Within DFT-r2SCAN, the (211) surface of Cu2InO4 (I41/a) is found to have an ionization potential of 5.74 eV.

Within DFT-HSE06, monoclinic thallium gadolinium bromide Tl3GdBr6 (C2, monoclinic) is found to have a calculated band gap of 3.90 eV.

Within DFT-r2SCAN, the (001) surface plane of orthorhombic barium disilicide is found to have an ionization potential of 3.27 eV.

Co3Ga (P63/mmc) was studied in DFT-r2SCAN, where its largest atomic moment equals 1.77 μB, its magnetisation equals 1.27 T, its size of the spin polarisation at Fermi level equals 73 % and its lead of parallel spins over the best other order equals 23 meV per magnetic atom.

Na2U2O7 (C2/m) was studied in DFT-r2SCAN, where its energy of formation equals -3.02 eV per atom. In experiments on Na2U2O7 (P21/c), the formation enthalpy is -3204 kJ/mol (at 298 K, by solution calorimetry).

Within r²SCAN0, Ca3Sn2O7 (Cmc21) is found to have an energy of formation of -2.60 eV per atom.

Within DFT-HSE06, orthorhombic cesium potassium lead chloride CsKPb2Cl6 (Amm2, orthorhombic) is found to have a calculated band gap of 3.19 eV.

Within DFT-r2SCAN, tetragonal yttrium rhodium gallium germanide YRhGa3Ge (I4mm, tetragonal) is found to have a bulk modulus of 96 GPa.

Within DFT-r2SCAN, Zr3Pd4 (R-3) is found to have a volume of 18.1 Å³ per atom.

Within DFT-r2SCAN, hexagonal LaAg2Zn3 intermetallic (P6/mmm, hexagonal) is found to have an energy of formation of -0.29 eV per atom.

Within r²SCAN+U, tetragonal PtCrSbO6 (P42nm, tetragonal) is found to have a shear modulus of 102 GPa and a Young's modulus of 267 GPa.

tetragonal Nb3Sb2Te5 (P42/mnm, tetragonal) (elements: metals) was studied in DFT-r2SCAN, where its energy of the cheapest swap of two unlike atoms equals 0.00 eV.

Within a search for surface states (r²SCAN), cubic yttrium indium oxide Y3InO6 (Ia-3, cubic) is found to have a calculated part of the gap that surface states fill of 0.43 eV, a calculated reach of filled surface states into the gap of 0.43 eV and a calculated reach of empty surface states into the gap of 0.00 eV.

orthorhombic K2Pt(CN)4 (potassium tetracyanoplatinate) (Pccn, orthorhombic) was studied in DFT-HSE06, where its calculated least direct gap equals 2.61 eV and its calculated band gap with spin-orbit coupling equals 2.45 eV.

Within DFT-r2SCAN, the (112) surface plane of tetragonal LaZrPd6 intermetallic (P4/mmm, tetragonal) is found to have a work function of 4.03 eV.

orthorhombic potassium gold germanide K3AuGe4 (Pmmn, orthorhombic) was studied in r²SCAN+rVV10, where its bulk modulus equals 24 GPa.

Within r²SCAN+D4, monoclinic niobium ditelluride is found to have an exfoliation energy of 23.7 meV/Å² and an exfoliation energy without the dispersion term of 10.28 meV/Å².

Within DFT-r2SCAN, the (110) surface plane of tetragonal lanthanum rhodium silicide LaRhSi3 (I4mm, tetragonal) is found to have a work function of 3.97 eV.

Cd2SiS4 (I-4) was studied in DFT-r2SCAN, where its density equals 3.90 g/cm³, its energy above competing phases equals 23 meV/atom and its cohesive energy equals 3.43 eV/atom.

Within DFT-r2SCAN, monoclinic calcium aluminum zirconium oxide Ca3Al8ZrO16 (Cm, monoclinic) (remark: the magnetic order is undecided) is found to have a net moment of 0.07 μB per atom.

Within r²SCAN+rVV10, BiScTe3 (P21/m) is found to have a density of 6.33 g/cm³, an energy above competing phases of 26 meV/atom and a cohesive energy of 3.68 eV/atom.

Within r²SCAN+rVV10, the (100) surface plane of α-phosphorus sesquisulfide is found to have a surface energy of 0.14 J/m².

Within r²SCAN+rVV10, CaLa2WO7 (P21/c) is found to have a volume of 13.7 Å³ per atom.

monoclinic Ga2AlAsSe3 (Cm, monoclinic) was studied in DFT-HSE06, where its calculated least direct gap equals 1.48 eV and its calculated band gap with spin-orbit coupling equals 1.37 eV.